DFT results

rhombohedral CsGeBr3 (space group R3m), aluminum atom occupying a germanium lattice site (AlGe), substitution level 1/7 by GGA-PBEsol => lattice constant a 7.718 Å, c-axis length 9.468 Å, average nearest-neighbor distance at the 6-coordinate dopant site 2.584 Å, volumetric strain based on volume per atom -2.238 %
TiNbAlC (space group P-6m2), nitrogen atom occupying a carbon lattice site (NC), with 25% nitrogen by r²SCAN => lattice constant a 3.054 Å, c-axis length 13.88 Å, average nearest-neighbor distance at the 6-coordinate dopant site 2.138 Å, volumetric strain based on volume per atom -0.973 %
K, film, in (0001) orientation,, thickness ≈ 8 Å by GGA-PBE => lattice constant a 4.675 Å, ⟨dNN⟩ 4.675 Å, geometric thickness (center to center of the outermost atoms) 3.844 Å
TiVGe2 (space group Pmm2) by GGA-PBEsol => lattice constant a 2.903 Å, b lattice parameter 4.086 Å, c-axis length 4.998 Å, crystallographic density Dx 6.835 g/cm3, ⟨dNN⟩ 2.629 Å, average nearest-neighbor distance around Ge (CN = 12) 2.767 Å
NbW2S4Se2 (space group Cm) by PBE+D3(BJ) => lattice constant a 12.16 Å, b lattice parameter 3.254 Å, c-axis length 9.667 Å, conventional unit cell angle β 120.1 °
ordered Cd0.2Zn0.8Se (space group R3m) by GGA-PBEsol => lattice constant a 4.041 Å, c-axis length 49.84 Å, crystallographic density Dx 5.432 g/cm3, ⟨dNN⟩ 2.455 Å, minimum interatomic distance 2.432 Å
beta-cristobalite SiO2 (space group I-42d) by r²SCAN => lattice constant a 4.960 Å, c-axis length 7.321 Å [lab value: a = 5.07, c = 7.17 Å (β-cristobalite)]
LaRu2Cd2B (space group P4/mmm) by GGA-PBEsol => lattice constant a 4.253 Å, c-axis length 5.944 Å
TaNb3As2Sb2 (space group Pmm2), W substituting for Nb (next to 6 Sb), 8.33% W by r²SCAN => lattice constant a 3.567 Å, b lattice parameter 3.572 Å, c-axis length 12.13 Å, average nearest-neighbor distance at the 6-coordinate dopant site 2.727 Å, volumetric strain based on volume per atom -0.546 %
ordered Hf0.6Zr0.4N (space group R-3m) by r²SCAN => lattice constant a 3.208 Å, c-axis length 39.49 Å
rutile VO2 (space group P42/mnm) by GGA-PBE => lattice constant a 4.588 Å, c-axis length 2.843 Å [lab value: a = 4.54 Å (rutile, X-ray diffraction)]
InAlPSb (space group P3m1) by GGA-PBE => lattice constant a 4.252 Å, c-axis length 7.131 Å, crystallographic density Dx 4.381 g/cm3, ⟨dNN⟩ 2.583 Å, minimum interatomic distance 2.533 Å
anti-CdI2-type Ti2O by GGA-PBE => lattice constant a 2.980 Å, c-axis length 4.808 Å, crystallographic density Dx 5.019 g/cm3, ⟨dNN⟩ 2.145 Å, minimum interatomic distance 2.145 Å [lab value: a = 2.959 Å (anti-CdI2 type, 298 K), density 5 g/cm³ (hexagonal, X-ray density)]
In3GaSe2S2 (space group R3m), biaxially strained by +2.4% in the ordered crystal's own (0001) plane by rev-vdW-DF2 => lattice constant a 3.994 Å, c-axis length 48.05 Å
RuCoSi2, film, in (001) orientation,, thickness ≈ 9 Å by GGA-PBEsol => lattice constant a 4.560 Å, b lattice parameter 4.561 Å, ⟨dNN⟩ 2.325 Å, geometric thickness (center to center of the outermost atoms) 7.569 Å
C14 ScFe2 by GGA-PBEsol => lattice constant a 4.824 Å, c-axis length 7.922 Å [lab value: a = 4.974, c = 8.135 Å (300 K, powder XRD)]
tetragonal WSi2 by LDA => lattice constant a 3.187 Å, c-axis length 7.779 Å, crystallographic density Dx 10.09 g/cm3, ⟨dNN⟩ 2.581 Å, minimum interatomic distance 2.573 Å [lab value: a = 3.21, c = 7.88 Å (tetragonal), density 9.75 g/cm³ (MoSi2 type (C11b), X-ray density)]
Ba3Zn2As4 (space group C2/m) by GGA-PBE => lattice constant a 17.02 Å, b lattice parameter 4.523 Å, c-axis length 7.296 Å, crystallographic density Dx 5.414 g/cm3, ⟨dNN⟩ 2.821 Å, conventional unit cell angle β 113.1 ° [lab value: a = 16.916, b = 4.497, c = 7.225 Å (single crystal, single-crystal X-ray diffraction, on the paper's own axes)]
ordered InSb0.5As0.5 (space group P-4m2), with +2% equibiaxial strain applied parallel to (001) by GGA-PBE => lattice constant a 4.630 Å, c-axis length 6.267 Å
CuZnO2 (space group P3m1), Ga substituting for Zn, 25% Ga by r²SCAN => lattice constant a 3.207 Å, c-axis length 5.257 Å, average nearest-neighbor distance at the 4-coordinate dopant site 1.873 Å, volumetric strain based on volume per atom 0.883 %
Hf2Ta2TiSe10 (space group P3m1) by PBE+D3(BJ) => lattice constant a 3.558 Å, c-axis length 30.25 Å
CuFeMn2O6 (space group R3) by GGA-PBEsol => lattice constant a 4.881 Å, c-axis length 13.70 Å
HfTa4Nb2C7 (space group R3m), phosphorus atom occupying a carbon lattice site (PC) (site 2 of 7), with 14.3% phosphorus by GGA-PBEsol => lattice constant a 3.177 Å, c-axis length 56.81 Å, average nearest-neighbor distance at the 6-coordinate dopant site 2.608 Å, volumetric strain based on volume per atom 6.265 %
K2Ag8Te3Se3 (space group Pmm2) by GGA-PBEsol => lattice constant a 4.295 Å, b lattice parameter 10.50 Å, c-axis length 8.674 Å
In3GaTe2Se2 (space group P3m1), lead atom occupying an indium lattice site (PbIn) (next to 1 In and 3 Se), substitution level 1/12 by PBE+D3(BJ) => lattice constant a 4.136 Å, c-axis length 16.93 Å, average nearest-neighbor distance at the 4-coordinate dopant site 2.880 Å, volumetric strain based on volume per atom 0.921 %
Ga2AlAs3 (space group P2), antimony atom occupying an arsenic lattice site (SbAs) (next to 2 Al and 2 Ga), substitution level 1/12 by GGA-PBE => lattice constant a 5.803 Å, b lattice parameter 5.800 Å, c-axis length 9.149 Å, average nearest-neighbor distance at the 4-coordinate dopant site 2.625 Å, volumetric strain based on volume per atom 2.033 %
NbP (space group I41md) by GGA-PBE => lattice constant a 3.343 Å, c-axis length 11.43 Å, crystallographic density Dx 6.441 g/cm3, ⟨dNN⟩ 2.540 Å, minimum interatomic distance 2.540 Å [lab value: a = 3.334, c = 11.378 Å (β, NbAs type), density 6.5 g/cm³ (tetragonal, 298 K)]
Zn4SnSiO8 (space group I-4), lithium atom occupying a zinc lattice site (LiZn), substitution level 1/8 by GGA-PBEsol => lattice constant a 7.129 Å, c-axis length 6.746 Å, average nearest-neighbor distance at the 4-coordinate dopant site 1.960 Å, volumetric strain based on volume per atom -0.525 %
HfZrGe2O8 (space group I-4), bismuth atom occupying a germanium lattice site (BiGe) (site 2 of 2), substitution level 1/4 by GGA-PBEsol => lattice constant a 4.976 Å, c-axis length 10.54 Å, average nearest-neighbor distance at the 4-coordinate dopant site 2.100 Å, volumetric strain based on volume per atom 5.598 %
ordered Cd0.25Zn0.75O (space group P3m1), fluorine atom occupying an oxygen lattice site (FO) (site 3 of 8), substitution level 1/24 by r²SCAN => lattice constant a 3.314 Å, c-axis length 21.79 Å, average nearest-neighbor distance at the 4-coordinate dopant site 2.204 Å, volumetric strain based on volume per atom 1.117 %
WMoRu6 (space group P-6m2), Ag substituting for Ru (site 1 of 2), 5.56% Ag by r²SCAN => lattice constant a 5.486 Å, c-axis length 4.354 Å, average nearest-neighbor distance at the 12-coordinate dopant site 2.757 Å, volumetric strain based on volume per atom 0.765 %
Ge5Si (space group P63mc) by GGA-PBE => lattice constant a 4.027 Å, c-axis length 19.92 Å